When BaSrTi2O6 in P4/mmm (-3% biaxial strain in the (110) plane) is calculated with GGA-PBE, the a-axis lattice constant is 3.966 angstrom, the c-axis lattice parameter is 7.733 angstrom, the D_calc is 5.695 g/cm^3, the average distance from each atom to its closest neighbor is 2.106 angstrom, the shortest O nearest-neighbour distance is 1.899 angstrom and the d_max from O to its first coordination shell is 1.983 angstrom. We ran GGA-PBE on orthorhombic lanthanum indate (uniaxial [010] strain of +1.5%) and found that its V/N is 15 Å³ per atom. Experiment gives unstrained LaInO3 (Pnma) a volume of 13.97 Å³/atom (295 K, diffraction). We ran GGA-PBEsol on YGaSc2In2N6 in C2 (at 2 GPa) and found that its calculated energy band gap is 1.7 eV. When PbNiCl4 in C2/m (ε_biax = -4.5% in the (100) plane, all other strains zero) is calculated with rev-vdW-DF2, the average distance from each atom to its closest neighbor is 2.466 angstrom, the shortest Ni nearest-neighbour distance is 2.393 angstrom and the d_max from Ni to its first coordination shell is 2.401 angstrom. When a sheet of Ta2Te3Se is calculated with GGA-PBE, the average distance from each atom to its closest neighbor is 2.703 angstrom, the geometric thickness (center to center of the outermost atoms) is 3.719 angstrom, the a-axis lattice constant is 3.649 angstrom, the lattice constant b is 6.292 angstrom and the Ta-site bond length averaged over the 6 nearest neighbours is 2.758 angstrom. We ran HSE06@PBE on ZnGeO2 in Pnma (lattice parameters set to SnGeO2 values) and found that its calculated minimum vertical band gap is 2.458 eV. We ran GGA-PBEsol on CuAu-type InGaAs2 and found that its formation energy per atom is -0.2 eV atom⁻¹. When a free-standing 2D crystal of BiSbSe2Te (+1% uniaxial strain along the shortest lattice vector) is calculated with RPBE, the ionization potential (IP) is 5.3 eV. When wurtzite indium(III) arsenide (biaxial ε_∥ = -2%, (0001) plane) is calculated with GFN1-xTB (tight binding), the V/N is 27 Å³ per atom. When unstrained InAs (F-43m) is measured, the volume is 27.79 Å³/atom (diffraction). We ran GGA-PBE on B2 RuAl in Pm-3m (remark: doubtful) and found that its mean carrier speed at the Fermi energy is 5.509 10⁵ m/s. When IrCo3GeSi3 in R3 (at 3 GPa) is calculated with SevenNet-l3i5 (machine-learned potential), the V/N is 12 Å³ per atom. When ZrHfN2 in P4/mmm is calculated with GGA-PBEsol, the Debye temperature (elastic) is 578.4 K. When Sn3N4 in P63/m (at 20 GPa) is calculated with GGA-PBEsol, the V/N is 15 Å³ per atom. We ran MACE-MPA-0 (machine-learned potential) on WTiO4 in Cmmm (biaxial ε_∥ = +2%, (010) plane) (remark: doubtful: it relaxed to a cell whose proportions differ from the given one's by over 8%) and found that its V/N is 12 Å³ per atom. When FeSe (iron(II) selenide) in P63mc is calculated with LDA, the electronic density of states near the Fermi level (within about 0.2 eV) is 0.820 states/eV per atom, the mean carrier speed at the Fermi energy is 2.575 10⁵ m/s, the spin polarization near E_F is -22.08 % and the maximum local spin moment is 1.240 Bohr magnetons. We ran r²SCAN on Sr2InPO6 in Fm-3m (remark: doubtful: it includes the strain energy of another functional's geometry) and found that its formation energy per atom is -2.6 eV atom⁻¹.